DFT results

At the rVV10 level, C12H9NOS2 (P21/c) (at 1 GPa) (remark: doubtful: the cell isn't fully relaxed) shows a volume of 10.1 Å3/atom. Experimentally, C12H9NOS2 (P21/c) at ambient pressure has a volume of 11.04 Å³/atom (100 K, diffraction). According to MEAM (force field), orthorhombic Cu₃Ni₂ (Immm, orthorhombic) has a volume of 11.4 Å3/atom. At the SevenNet-l3i5 (machine-learned potential) level, trigonal CrCdKBr₆ (P312, trigonal) (-0.5% (0001) biaxial strain) shows a volume of 34.4 Å3/atom. According to PBE0, tetragonal PbHgSe₂ (P4̄m2, tetragonal) has a volume of 34.6 Å3/atom. According to PBEsol, tetragonal Cu₂SrSiS₄ (P4̄2c, tetragonal) (pressurized to 3 GPa) has a volume of 19.8 Å3/atom. According to GAM, orthorhombic Al₃GaP₄ (Pmm2, orthorhombic) (+0.75% (100) biaxial strain) has a volume of 20.8 Å3/atom. At the PBEsol level, AgAu2CoIn2 (P3m1) shows a volume of 16.9 Å3/atom. At the LDA level, tetragonal PdU₂C₂ (I4/mmm, tetragonal) shows a volume of 14.6 Å3/atom. According to PBEsol, tetragonal Nb₂FeLaO₇Cl (P4/mmm, tetragonal) has a volume of 14.6 Å3/atom. According to r2SCAN, Cd2Sn2PSb3 (C2) (+1.2% biaxial strain in the (001) plane) has a volume of 32.7 Å3/atom. According to PBEsol, Sr2Pd2Al (Fdd2) (+1% biaxial strain in the (001) plane) has a volume of 24.2 Å3/atom. In the lab, unstrained Sr2Pd2Al (Fdd2) shows a volume of 24.52 Å³/atom (293 K, diffraction). At the r2SCAN level, Hf2RuGe2 (P4/mbm) shows a volume of 17.0 Å3/atom. At the PBEsol level, monoclinic Al₄PAsSb₂ (Cm, monoclinic) (uniaxial strain ε = -3% along [001]) shows a volume of 24.9 Å3/atom. At the PET-OMAD-S (machine-learned potential) level, CsAgO (I4/mmm) shows a volume of 26.1 Å3/atom. Experimentally, CsAgO (I4/mmm) has a volume of 26.96 Å³/atom (diffraction). At the LDA level, monoclinic Al₂InPSb₂ (Cm, monoclinic) shows a volume of 27.1 Å3/atom. According to HSE06, Sr2BiSbO2S3 (P1) has a volume of 22.4 Å3/atom. At the PBEsol level, monoclinic Cu₂SO₃ (P2₁/c, monoclinic) shows a volume of 11.2 Å3/atom. According to PBEsol, BiAlB2O6 (C2) has a volume of 14.1 Å3/atom. At the PBEsol level, tetragonal Ag₃LiSc₄ (P4/mmm, tetragonal) shows a volume of 19.6 Å3/atom. According to PBEsol, orthorhombic Bi₂GeO₅ (Cmc2₁, orthorhombic) has a volume of 14.4 Å3/atom. Experiment gives Bi2GeO5 (Cmc21) a volume of 14.46 Å³/atom (diffraction). According to PET-OMAD-S (machine-learned potential), trigonal Zn₃SSe₂ (P3m1, trigonal) has a volume of 21.3 Å3/atom. At the PBEsol0 level, rhombohedral AgI₃ (R3̄m, rhombohedral) shows a volume of 37.9 Å3/atom. According to HSE06, hexagonal FeV₃Sc₂ (P6₃/mmc, hexagonal) has a volume of 15.6 Å3/atom. At the PBEsol level, hexagonal Pd₃NbGe₂ (P6₃/mmc, hexagonal) shows a volume of 15.2 Å3/atom. According to CHGNet 0.3.0 (machine-learned potential), rhombohedral Al₃GaAs₄ (R3m, rhombohedral) (-2% (0001) biaxial strain) has a volume of 23.3 Å3/atom. According to PBEsol, CaCoRh4P2 (Immm) has a volume of 14.4 Å3/atom. At the TPSS level, cubic Mo₃V (Fm3̄m, cubic) (pressurized to 7.5 GPa) shows a volume of 14.6 Å3/atom. According to r2SCAN, Ba2LaCoO6 (Fm-3m) has a volume of 14.6 Å3/atom. According to MS0, Ge7C (Pmm2) (remark: doubtful: the cell isn't fully relaxed) has a volume of 19.5 Å3/atom. According to LDA, BaRu3Cu2 (P6/mmm) has a volume of 16.3 Å3/atom. At the LDA level, hexagonal Ga₂CuMg₆ (P6̄2m, hexagonal) shows a volume of 18.7 Å3/atom. According to PET-OMat-S (machine-learned potential), triclinic GaAlCs₂C₄O₁₂ (P1̄, triclinic) has a volume of 13.9 Å3/atom.